First-principles data

| Formula | Symmetry | System | Method | Remark | Result | experiment |
|---|---|---|---|---|---|---|
| HfPtSi2 | Pmn2_1 | - | PBEsol | - | lattice constant a 4.076 Å; lattice constant b 5.696 Å; lattice constant c 5.241 Å; density 11.73 g/cm³; mean distance to the nearest neighbour 2.573 Å | - |
| NbWS3Te | P3m1 | under biaxial strain of -1% in the (0001) plane | PBE+D3(BJ) | - | lattice constant a 3.196 Å; lattice constant c 12.81 Å; density 7.333 g/cm³; mean distance to the nearest neighbour 2.497 Å; shortest distance from Te to its first shell of neighbours 2.881 Å; longest distance from Te to its first shell of neighbours 2.881 Å | - |
| Cr2Fe2C | P4/mmm | ε_[001] = -1%, uniaxial | PBE | doubtful | lattice constant a 3.686 Å; lattice constant c 3.797 Å; density 7.329 g/cm³; mean distance to the nearest neighbour 2.007 Å; shortest distance from Cr to its first shell of neighbours 1.898 Å; longest distance from Cr to its first shell of neighbours 2.646 Å | - |
| ordered Li2Sn0.5Si0.5P2 | Amm2 | - | PBEsol | - | lattice constant a 10.36 Å; lattice constant b 3.225 Å; lattice constant c 10.79 Å; density 2.750 g/cm³; mean distance to the nearest neighbour 2.397 Å | - |
| Hf4Nb3 | Imm2 | - | LDA | - | lattice constant a 2.866 Å; lattice constant b 4.735 Å; lattice constant c 19.73 Å; density 12.31 g/cm³; mean distance to the nearest neighbour 2.760 Å | - |
| TaRu | P4/mmm | - | PBE | - | lattice constant a 3.059 Å; lattice constant c 3.418 Å; density 14.64 g/cm³; mean distance to the nearest neighbour 2.757 Å; shortest distance from Ta to its first shell of neighbours 2.757 Å; longest distance from Ta to its first shell of neighbours 3.418 Å | a = 3.02, c = 3.37 Å (diffraction), density 14.83 g/cm³ (L1_0) |
| ordered Ba0.75Ca0.25VO3 | Pmmm | - | PBE+U | - | lattice constant a 3.907 Å; lattice constant b 5.645 Å; lattice constant c 11.23 Å | - |
| ordered Ta1.5Nb0.5O5 | Pmm2 | under biaxial strain of +2% in the (100) plane | PBE | - | lattice constant a 3.845 Å; lattice constant b 7.569 Å; lattice constant c 6.359 Å; density 7.140 g/cm³; mean distance to the nearest neighbour 1.944 Å; shortest distance from Nb to its first shell of neighbours 1.893 Å | - |